Computed values

When CdZnSeTe (P3m1, #156) is calculated with DFT-LDA, the theoretical gap between filled and empty levels is 0.000 eV. When Ti substituting for Zr in Mg2ZrO4 (Imma) (1 in 4) is calculated with DFT (PBEsol), the lattice constant a is 6.021 Å, the lattice constant b is 6.222 Å, the lattice constant c is 8.600 Å, the mean distance from the doped site to its 6 nearest neighbours is 1.985 Å and the change in volume per atom is -2.356 %. When a 2D form of SnSSe (C2/m, #12) (thickness 1 layer) is calculated with HSE06@PBE, the theoretical band gap is 1.62 eV. As measured, SnSSe (alloy, P-3m1) has a band gap of 1.59 eV (nanostructure, diffuse reflectance). We ran DFT (PBEsol) on Ti substituting for Bi in a sheet of BiSbSe3 (1 in 4) and found that its lattice constant a is 4.030 Å, its lattice constant b is 6.978 Å, its height between the outermost atoms is 6.873 Å, its mean distance from the doped site to its 6 nearest neighbours is 2.621 Å and its change in area per atom is -1.082 %. When neutral Al_{P} (site 1 of 2) in Al3AsP2 (P3m1, #156) (24-site supercell, all Δμ = 0 relative to the elemental phases) is calculated with PET-OMat-S (machine-learned potential), the formation energy is 3.83 eV. We ran PBE+D3(BJ) on a 2D form of In6Se5S (Cm, #8) (thickness of 2 layers) and found that its electron effective mass is 0.16 m_e. When Mg6AlB3S12 (Pm, #6) is calculated with PET-MAD-S 1.6 (machine-learned potential), the volume is 19.0 Å³/atom. We ran DFT (PBEsol) on a (110)-oriented surface of molybdenum (film 13.4 angstroms in thickness) (remark: doubtful: it includes the strain energy of another functional's geometry) and found that its surface energy is 3.17 J/m2. In experiments on Mo (bcc, Im-3m), the mean surface energy is 2.2 J/m².